Computed values

MgMnO3 [R-3]; r2SCAN+rVV10; site magnetic moment (max.): 2.49 μB; saturation magnetization: 0.00 T; energy change from FM to the most stable non-FM ordering: -2 meV per magnetic atom; vs measured: ordered moment 2.527 μB (for Mn, 3 K, powder neutron diffraction)
MoFeCoP [I-42m, tetragonal]; DFT (PBE); site magnetic moment (max.): 1.82 μB; saturation magnetization: 0.50 T; absolute spin polarisation at the Fermi level: 14 %; energy change from FM to the most stable non-FM ordering: 9 meV per magnetic atom
BiCuF<sub>6</sub> [R-3, rhombohedral]; hybrid DFT (HSE06); site magnetic moment (max.): 1.27 μB; saturation magnetization: 0.00 T
VCl<sub>2</sub> [Pnnm, orthorhombic]; r2SCAN+U+rVV10; site magnetic moment (max.): 2.48 μB; saturation magnetization: 0.00 T; energy change from FM to the most stable non-FM ordering: -4 meV per magnetic atom